{"formula": "Rb4AlGa3Si2Ge2", "sg": "Imm2", "case": "+2.4% uniaxial strain along [001], other dimensions held", "xc": "r2SCAN", "lowest zone-centre optic mode frequency (negative when imaginary) [cm⁻¹]": 45.45}
{"formula": "Ga4SnSb2S", "sg": "I-42m", "xc": "rev-vdW-DF2", "calculated bandgap energy [eV]": 0.00}
{"formula": "tetra-auricupride (AuCu)", "case": "-1% uniaxial strain along [100]", "xc": "r2SCAN+SOC", "N(E) within ~0.2 eV of EF [states/eV per atom]": 0.263, "average vF [10⁵ m/s]": 9.926, "ΔE vs. the undeformed cell [meV atom⁻¹]": 0.642, "σ (uniaxial, tension positive) [GPa]": -1.614}
{"formula": "CuPt-ordered InAlP2", "sg": "R3m", "xc": "r2SCAN", "calculated bandgap energy [eV]": 1.68, "experiment": "Al0.5In0.5P (alloy, F-43m): smallest direct gap 2.69 eV (film, 5 K)"}
{"formula": "B4As3N", "sg": "P-43m", "xc": "PBEsol", "volume per atom [Å³ per atom]": 11.4}
{"formula": "CoGe2", "sg": "Fm-3m", "xc": "LDA", "volume per atom [Å³ per atom]": 14.3}
{"formula": "SnGe", "sg": "Pmma", "case": "at 4 GPa", "xc": "PBEsol", "volume per atom [Å³ per atom]": 26.7}
{"formula": "YPd2B2C", "sg": "I4/mmm", "xc": "r2SCAN", "c-axis resistivity scaling figure of merit (ρ0λ) [10⁻¹⁶ Ω m²]": 10.32}
{"formula": "LaCu2BiO2Te2", "sg": "P4mm", "xc": "PBEsol", "elastic modulus C11 [GPa]": 143.0, "elastic modulus C12 [GPa]": 48.34, "elastic modulus C13 [GPa]": 53.79, "elastic modulus C33 [GPa]": 87.67, "elastic modulus C44 [GPa]": -6.66}
{"formula": "Ca2AlBiO6", "sg": "I4/m", "xc": "HSE06", "volume per atom [Å³ per atom]": 11.7}
{"formula": "AcZn2PN4", "sg": "I-42m", "case": "+2.25% biaxial strain in the (100) plane, other dimensions held", "xc": "PET-MAD-S 1.6+D3(BJ) (machine-learned potential)", "ΔE vs. the undeformed cell [meV atom⁻¹]": 13.25, "direction-averaged in-plane stress σip (positive for tension) [GPa]": 7.288}
{"formula": "delafossite AgInO2", "sg": "R-3m", "case": "+2% uniaxial strain along [11-20]", "xc": "r2SCANh", "calculated bandgap energy [eV]": 1.44, "experiment": "unstrained AgInO2 (α, delafossite, R-3m): band gap 1.92 eV"}
{"formula": "Y3ScPt4", "sg": "P4/mmm", "xc": "LDA", "remark": "doubtful", "N(E) within ~0.2 eV of EF [states/eV per atom]": 0.519}
{"formula": "CaInCl3", "sg": "Cmcm", "xc": "MACE-MPA-0 (machine-learned potential)", "ΔEf [eV/atom]": -1.89}
{"formula": "Mg3Ir2PtIn3", "sg": "P-62m", "xc": "SevenNet-l3i5 (machine-learned potential)", "ΔEf [eV/atom]": -0.41}
{"formula": "PbHfSe3", "sg": "P-1", "xc": "r2SCAN", "volume per atom [Å³ per atom]": 28.7}